Computed values

## Mo2 Te3 (C2/c)
r2SCAN+rVV10 results
density: 6.82 g/cm³
energy above the lowest-energy combination of other phases: 55 meV atom⁻¹
cohesive energy: 4.14 eV/atom
DOS at the Fermi level: 0.30 per eV per atom

## Cs2 Hg3 Sn2 (I2_13)
r2SCAN results
E_form: -0.25 eV/atom

## ZnWO3 (Fddd)
r2SCAN+U results
atomic volume: 11.7 Å³ per atom

## Lu2MgTaO5N (P21)
r2SCANh results
E_form: -3.13 eV/atom

## Ti4O5 (I4/m)
r2SCAN results
magnetic moment: 0.00 μB per atom

## B1 S1 Ti2 (P6_3/mmc), (10-10) facet
PBEsol results
surface energy σ: 1.91 J/m2

## Mg5 S2 Se3 (P6_3/mmc)
r2SCAN+rVV10 results
magnetic moment: 0.00 μB per atom

## Be1 Li2 Mg4 Se6 (I-4), (310) facet
r2SCAN results
surface energy σ: 0.35 J/m2

## vanadium triiodide (P4_2/m)
r2SCAN+U+rVV10 results
remark: the magnetic order is undecided
magnetic moment: 0.50 μB per atom
measured: VI3 (R-3): saturation moment per atom 0.3 μB (magnetization)

## Mo1 O6 Pb2 Zr1 (C2)
r2SCAN+U results
magnetic moment: 0.00 μB per atom

## ferroferric oxide (Pmma)
r2SCANh results
magnetic moment: 0.57 μB per atom
measured: Fe3O4 (magnetite): saturation moment per atom 0.6 μB (extrapolated to 0 K)

## AuSbTe3 (P21/m)
r2SCAN+rVV10 results
atomic volume: 27.9 Å³ per atom

## Cr2SiBi (P4/nmm)
r2SCAN+rVV10 results
magnetic moment: 0.10 μB per atom

## Mn2CrSbS6 (C2/c)
r2SCAN+rVV10 results
atomic volume: 20.3 Å³ per atom

## Au2 O5 Ti1 Zr1 (P1)
r2SCAN+U results
magnetic moment: 0.00 μB per atom

## N2 O10 Se3 Zr8 (R-3m)
r2SCAN+rVV10 results
atomic volume: 13.7 Å³ per atom

## TlSbS2 (R-3m)
r2SCAN+rVV10 results
compression modulus: 50 GPa

## Ni8 Sn1 (I4/mmm)
PBEsol results
largest site-resolved magnetic moment: 0.40 μB
μ_0M_s: 0.29 T
magnitude of the spin polarisation of the Fermi-level density of states: 60 %
E(lowest non-FM order) − E(FM): 6 meV per magnetic atom

## Al1 P1 Sc1 (P4/nmm)
r2SCAN+rVV10 results
E_form: -1.10 eV/atom

## Mo1 Se3 Y1 (C2/m)
r2SCAN results
magnetic moment: 0.00 μB per atom

## Ni6 O11 V2 (P-3)
r2SCAN+U results
largest site-resolved magnetic moment: 1.66 μB
μ_0M_s: 0.00 T
E(lowest non-FM order) − E(FM): -56 meV per magnetic atom

## titanium monosilicide (Cmcm)
r2SCAN results
negative of the reaction energy for H2 uptake: 0.11 eV per molecule
first-step H2 uptake by mass: 1.33 %

## Fe3 La1 O6 (Ia-3)
a learned potential, on a structure that the potential relaxed and DFT didn't results
volume after relaxation with a machine-learning interatomic potential instead of DFT: 12.60 Å³ per atom
E_f (MLIP energy and geometry, not DFT-relaxed): -2.131 eV/atom
energy relative to competing phases from a machine-learning potential, on a geometry optimized with the potential but not with DFT: 183 meV atom⁻¹

## Al1 Mn2 O2 Ru2 Zr7 (Imm2), (101) facet
r2SCAN results
surface energy σ: 1.95 J/m2

## copper chromium disulfide (R3m), (10-14) facet
r2SCAN results
remark: may be polar
surface energy σ: 0.69 J/m2

## Hf1 O3 Ra1 (Pm-3m)
the RPA on formation and cohesion (on r2SCAN's orbitals) results
random-phase-approximation (RPA) formation energy: -3.59 eV/atom
RPA atomization energy per atom: 6.61 eV/atom

## Ba3 P4 Sc2 (Pnna)
r2SCAN results
atomic volume: 31.8 Å³ per atom

## manganese dicyanamide (MnC4N6)
r2SCAN results
calculated VBM–CBM gap: 2.94 eV

## Cr1 Ni1 Si4 Y2 (Pmmn), (012) facet
r2SCAN results
workfunction: 3.07 eV

## N2 Th1 Ti6 (P-42_1m)
r2SCAN results
density: 6.38 g/cm³
energy above the lowest-energy combination of other phases: 17 meV atom⁻¹
cohesive energy: 5.80 eV/atom
DOS at the Fermi level: 0.49 per eV per atom

## Cr1 Ir1 O6 (R-3)
r2SCAN results
shear modulus: 89 GPa
Young's modulus: 196 GPa

## SrMgIn2O5 (P21/m)
r2SCAN results
E_form: -2.32 eV/atom